[PBE0@PBE] BiSbSTe₂, two-dimensional structure: calculated smallest direct gap = 2.381 eV
[DFT-PBEsol] In3GaSbAs3 in Pmm2: volume = 28 Å³ per atom
[PET-OMAD-S (machine-learned potential)] WHf₃O₈ in P4̄m2: elastic constant C44 = 51.30 GPa, Poisson's ratio (Hill average) = 0.290, longitudinal speed of sound in a polycrystal = 5.388 km/s, transverse speed of sound in a polycrystal = 2.929 km/s, elastic Debye temperature = 443.8 K
[DFT-PBEsol] Zr2CN in C2/m: volume = 12 Å³ per atom
[MACE-MPA-0 (machine-learned potential)] TaTiSi₂ in P6̄m2: energy of formation = -0.3 eV per atom
[DFT (LDA)] CuCdPF in P6̄m2: density = 5.595 g/cm³, mean distance to the nearest neighbour = 2.237 Å, lattice constant a = 3.875 Å, lattice constant c = 5.157 Å, mean distance from the Cu site to its 5 nearest neighbours = 2.374 Å
[rSCAN] B1 KBr, at p = 2 GPa: mean electron mass = 0.36 electron masses [expt.: KBr (Fm-3m) at ambient pressure: electron mass = 0.7 m_e (polaron mass, cyclotron resonance)]
[DFT-PBEsol] GaIn₃ in Cmmm: energy of formation = 0.0 eV per atom
[PBE0@PBE] SbTeI in P2₁/c: calculated band gap = 1.9 eV [expt.: SbTeI (phase not stated): optical gap = 1.25 eV (along c, E parallel to c)]
[DFT-PBEsol] AlYO₃ in R32, uniaxially strained by -3% along [0001] (remark: without LO-TO splitting): top optical phonon = 707 cm⁻¹
[LAK] NiCoRuGe₆ in C2/c (remark: doubtful: it includes the strain energy of another functional's geometry): energy of formation = 0.0 eV per atom
[DFT-r2SCAN] PtFeCoNi in Pmm2 (remark: doubtful: it includes the strain energy of another functional's geometry): energy of formation = -0.1 eV per atom
[DFT-r2SCAN] Te₃SeO₁₂ in P4/m: volume = 12 Å³ per atom
[DFT-PBEsol] CuAgCeGe₂ in I4̄m2, under biaxial strain of +1% in the (001) plane, other dimensions fixed: net moment = 0.2 μB per atom
[DFT-PBE] NbTaNa₂O₆ in P4/mmm (remark: doubtful: it includes the strain energy of another functional's geometry): energy of formation = -2.5 eV per atom
[HSE06@PBE] AsNbO₄ in Pna2₁, uniaxially strained by +2.4% along [001]: calculated band gap = 4.4 eV
[r2SCAN+rVV10] 1T-TiTe₂: volume = 27 Å³ per atom [expt.: volume = 26.76 Å³/atom (diffraction)]
[SevenNet-l3i5 (machine-learned potential)] CoVSi in F4̄3m: lowest optical phonon at the zone centre (negative if imaginary) = 255.5 cm⁻¹
[rSCAN] AlSb (remark: doubtful: it includes the strain energy of another functional's geometry): energy of formation = -0.3 eV per atom [expt.: formation enthalpy = -50.4 kJ/mol (zincblende, 298.15 K)]
[PET-MAD-S 1.6 (machine-learned potential)] AlGa₄As₄Sb in Imm2, uniaxially strained by -2.4% along [001]: volume = 24 Å³ per atom
[DFT-PBEsol] Mn₂P in P6̄2m, FM spin arrangement: spin polarisation near the Fermi level = 40.05 %, largest spin moment on one atom = 2.451 μB [expt.: Mn2P (hexagonal, P-62m): ordered moment = 1.68 μB (for Mn, 4.2 K, Mn II site)]
[DFT-r2SCAN] VS₂, two-dimensional structure, with the lattice vectors of NbS₂: net moment = 0.3 μB per atom
[MACE-MPA-0 (machine-learned potential)] Zr₂PbBaO₆ in Pm: energy of formation = -3.0 eV per atom
[PET-OMAD-S+D3(BJ) (machine-learned potential)] Sn₃Ge₃N₈ in P6̄: lowest optical phonon at the zone centre (negative if imaginary) = -132.3 cm⁻¹
[GLLB-SC] AlGaIn₂S₆ in P6̄m2, at p = 0.5 GPa: mean electron mass = 0.19 electron masses
[DFT-r2SCAN] chalcopyrite AlAgS₂ in I4̄2d, with the lattice vectors of AgGaS₂: mean distance to the nearest neighbour = 2.344 Å, mean distance from the Al site to its 4 nearest neighbours = 2.265 Å
[DFT-r2SCAN] CaCdZn2O4 in Amm2, -1.5% biaxial strain in the (010) plane: mean electron mass = 0.25 electron masses
[PBE0] ZrO₂ in P4₂/nmc, +3% uniaxial deformation along [110], cell otherwise fixed: calculated band gap = 6.2 eV [expt.: unstrained ZrO2 (tetragonal, P42/nmc): band gap = 5.8 eV]
[DFT (LDA)] Ga₈P₅As₃ in Pm, (100) plane strained biaxially by +0.5%: calculated smallest direct gap = 0.721 eV
[PBEsol+D3] Zn₂MgS₂Te in Imm2: hole mass (harmonic mean over directions) = 0.570 m_e
[DFT-PBEsol] hexagonal WO3 in P6/mmm, at 10 GPa: change in volume = -4.875 %
[DFT-r2SCAN] NbZrO₄ in P4̄m2, (001) plane strained biaxially by +1.5%: strain normal to the (001) plane = -0.707 %